We ran DFT-PBEsol on yttrium tantalate (#115) (on the lattice of InTaO4) and found that its mean NN distance is 2.082 angstrom and its mean bond length between the Y site and its 4 nearest neighbours is 2.163 angstrom. When MgZn2O3 (alloy, P63mc) is measured, the band gap is 3.99 eV (film, optical transmission). When MgZn2O3 (#8) is calculated with PBE0@PBE, the calculated Eg (direct) is 3.876 eV. When ordered Mn3Sn0.5Ge0.5C (#123) is calculated with SevenNet-0 (machine-learned potential) (remark: without LO-TO splitting), the top zone-centre optical mode is 691 cm^-1. We ran DFT-PBE on defect chalcopyrite CdIn2Te4 (I-4) (on the lattice of CdGa2Te4) (remark: doubtful) and found that its low-frequency dielectric constant is 13.8. As measured, unstrained ZnSe (wurtzite, P63mc) has a = 3.98, c = 6.53 Å and a density of 5.266 g/cm³. When hexagonal zinc selenide (-0.75% biaxial strain in the (0001) plane) is calculated with DFT-PBEsol, the lattice constant a is 3.950 angstrom, the c lattice constant is 6.570 angstrom, the crystallographic density Dx is 5.401 g/cc, the mean NN distance is 2.431 angstrom, the min. Zn–1NN distance is 2.431 angstrom and the longest Zn–X distance (X = first-shell neighbor) is 2.442 angstrom. When YBi2FeO6 (#146) (on the lattice of LaBi2FeO6) is calculated with DFT-PBE, the mean NN distance is 2.131 angstrom and the mean bond length between the Y site and its 6 nearest neighbours is 2.304 angstrom. We ran DFT-PBEsol on ordered Sn0.0625Si0.4375Ge0.5 (#115) (+3% shear strain between [001] and [100]) and found that its energy relative to the unstrained structure is 3.895 meV atom⁻¹ and its shear stress component is 1.870 GPa. We ran DFT (LDA) on ordered CdSe0.25Te0.75 (#25) and found that its ΔE (vs. Cm phase) is -6.75 meV atom⁻¹. When ZnSiO3 (Ibam) (+1% uniaxial strain along [010]) is calculated with DFT-PBEsol, the hole effective mass mh* harmonically averaged over directions is 1.597 m0, the energy relative to the unstrained structure is 0.134 meV atom⁻¹ and the σ (uniaxial, tension positive) is 0.390 GPa. We ran PBE+D3(BJ) on AlBNP (P-6m2) (-1.6% biaxial strain in the (0001) plane) and found that its strain component in the direction normal to (0001) is 0.384 %. We ran optB88-vdW on W2MoHfS8 (#156) (remark: doubtful: it includes the strain energy of another functional's geometry) and found that its heat of formation is -1.08 eV atom⁻¹. We ran PET-OMat-S (machine-learned potential) on cesium germanium trichloride (#160) and found that its bulk modulus K is 9 GPa. We ran PBE+D2 on nickel phosphorus trisulfide (#12) (remark: doubtful: it includes the strain energy of another functional's geometry) and found that its heat of formation is -0.29 eV atom⁻¹. When antiperovskite ZnCNi3 (on the lattice of MgCNi3) is calculated with DFT (LDA), the net magnetization is 0.00 μ_B/atom. As measured, KTaO3 (Pm-3m) has a highest zone-centre phonon of 838 cm⁻¹ (cubic perovskite, 295 K, infrared reflectance). When perovskite KTO is calculated with DFT-r2SCAN (remark: without LO-TO splitting), the top zone-centre optical mode is 534 cm^-1. We ran DFT-PBEsol on ordered HgTe0.5S0.5 (#69) (at 4 GPa) and found that its lattice constant a is 7.244 angstrom, its unit-cell parameter b is 8.822 angstrom, its c lattice constant is 11.49 angstrom, its crystallographic density Dx is 10.14 g/cc, its mean NN distance is 2.714 angstrom and its average Hg-site bond length (first coordination sphere) is 3.141 angstrom. When Zr2TiO6 (#164) is calculated with DFT-PBE, the lattice constant a is 3.578 angstrom, the c lattice constant is 8.601 angstrom, the crystallographic density Dx is 5.682 g/cc and the mean NN distance is 2.128 angstrom. We ran PBE0+D3(BJ) on TaVO5 (#31) (+1.6% biaxial strain in the (010) plane, other dimensions held) and found that its calculated Eg (direct) is 4.019 eV. When Nd2PdO4 (#139) is calculated with DFT-PBEsol, the net magnetization is 0.81 μ_B/atom. Experimentally, PbTiO3 (tetragonal, P4mm) has a highest zone-centre phonon of 794 cm⁻¹ (single crystal, A1(LO3) mode, Raman). We ran DFT (LDA) on PTO (#221) (remark: without LO-TO splitting) and found that its top zone-centre optical mode is 508 cm^-1. We ran PET-OMAD-S (machine-learned potential) on ordered GaTe0.5S0.5 (#123) and found that its GH is 26.49 GPa, its Young's modulus (Voigt–Reuss–Hill average) is 69.69 GPa, its elastic constant C11 is 101.4 GPa, its elastic constant C12 is 45.03 GPa, its elastic constant C13 is 40.07 GPa and its elastic constant C33 is 113.1 GPa. We ran vdW-DF-C09 on AgO4I (I-42m) (-1% biaxial strain in the (001) plane) (remark: without LO-TO splitting) and found that its top zone-centre optical mode is 664 cm^-1. Experiment gives unstrained ZnS (sphalerite, F-43m) a band gap of 3.6 eV. We ran HSE06@PBE on zinc-blende ZnS (+1% biaxial strain in the (111) plane, other dimensions held) and found that its calculated Eg (direct) is 3.271 eV. We ran DFT-PBEsol on an ultrathin sheet of Bi2ScSbSe2Te4 and found that its IP is 5.30 eV.